DFT results

| compound | symmetry | system | functional | remark | V/N [Å³/atom] | experiment |
|---|---|---|---|---|---|---|
| V₄TiC₅ | R-3m, rhombohedral | - | PET-OMat-S (machine-learned potential) | - | 9.2 | - |
| Mg₂GdAg | I4/mmm, tetragonal | - | HSE12s | - | 22.7 | - |
| CrMn₂Br₆ | C2/m, monoclinic | - | rev-vdW-DF2 | - | 26.3 | - |
| SiSbTe₃ | Cm, monoclinic | - | r2SCAN+rVV10 | - | 29.3 | - |
| Ir6Ge2Si | P-62m | - | rMS-RPBEl | - | 13.8 | - |
| Al₄As₃Sb | I-42m, tetragonal | - | vdW-DF3-opt2 | - | 24.7 | - |
| Hg2CuTi-type Ti₂FeGa | - | +2.4% axial strain in the [111] direction | r2SCAN | - | 13.8 | - |
| CoPtPd₂Si₅ | P3m1, trigonal | +3% axial strain in the [0001] direction | HSEsol+SOC | - | 14.9 | - |
| ZnMoO₄ | I4₁/a, tetragonal | - | r2SCAN | - | 11.2 | ZnMoO4 (P-1): volume 14.27 Å³/atom (diffraction) |
| CsCl-type TiRu | - | -0.75% axial strain in the [111] direction | SCAN | - | 14.1 | unstrained TiRu (Pm-3m): volume 14.47 Å³/atom (diffraction) |
| LaSn₂BiO₆ | R-3, rhombohedral | +1% axial strain in the [11-20] direction | PBEsol | - | 16.4 | - |
| 87R-SiC | - | under biaxial strain of +2.4% in the (0001) plane | PET-OMAD-S+D3(BJ) (machine-learned potential) | - | 10.6 | unstrained SiC (R3m): volume 10.36 Å³/atom (diffraction) |
| Mo₃S₂Te₄ | P3m1, trigonal | - | HSE06+D3(BJ) | - | 21.2 | - |
| K₃SbO₄ | P-43n, cubic | under biaxial strain of -1.5% in the (001) plane | PET-OMat-S (machine-learned potential) | - | 21.0 | - |
| VNi | Pmma, orthorhombic | - | MEAM (force field) | - | 12.4 | - |
| FeNiB₂ | Imma, orthorhombic | - | MACE-MPA-0 (machine-learned potential) | - | 7.9 | - |
| Mg₂SSe | P3m1, trigonal | - | r2SCAN | - | 24.3 | - |
| bcc Sn | Im-3m | at 1.5 GPa | r2SCAN | - | 26.1 | Sn (I41/amd) at ambient pressure: volume 27.06 Å³/atom (298 K, diffraction) |
| Ta₂Nb₄As₃P₃ | Cm, monoclinic | - | r2SCAN | - | 16.7 | - |
| Sc₄PAsBi₂ | Imma, orthorhombic | C2/m configuration, 62% heteroatomic pairs | PET-MAD-S 1.6 (machine-learned potential) | - | 23.1 | - |
| GaVO₄ | P2/c, monoclinic | - | PET-OMAD-S (machine-learned potential) | - | 9.6 | - |
| PtTaF₆ | C2/m, monoclinic | under biaxial strain of -1.2% in the (100) plane | r2SCAN+rVV10 | - | 14.4 | - |
| C₈H₇ClO₂Ru | P-1, triclinic | under biaxial strain of +1% in the (001) plane | rVV10 | doubtful: the cell isn't fully relaxed | 11.7 | - |
| CrBO₄ | I-4, tetragonal | - | r2SCAN+rVV10 | - | 11.9 | - |
| ScCo₅ | P6/mmm, hexagonal | - | r2SCAN | - | 12.9 | - |
| Cd₅ZnS₂Te₄ | Cm, monoclinic | under biaxial strain of +3% in the (001) plane | r2SCAN | - | 31.6 | - |
| ZnSnGePAs | P1, triclinic | under biaxial strain of +1% in the (001) plane | PET-OMAD-S (machine-learned potential) | - | 21.7 | - |
| GeBi₂Se₂Te₂ | R-3m, rhombohedral | at 4 GPa | MS-B86bl | - | 25.9 | - |
| Zr₂C | P-3m1, trigonal | - | r2SCAN+D3(BJ)-ATM | - | 17.3 | - |
| MoRu₂Zn | Fm-3m, cubic | - | MACE-MPA-0 (machine-learned potential) | - | 14.3 | - |
| Cd₃Zn₄Te₇ | Cm, monoclinic | - | PBEsol | - | 30.4 | - |
| VCo₂Si₃ | R3m, rhombohedral | +0.5% axial strain in the [0001] direction | SevenNet-0 (machine-learned potential) | - | 13.3 | - |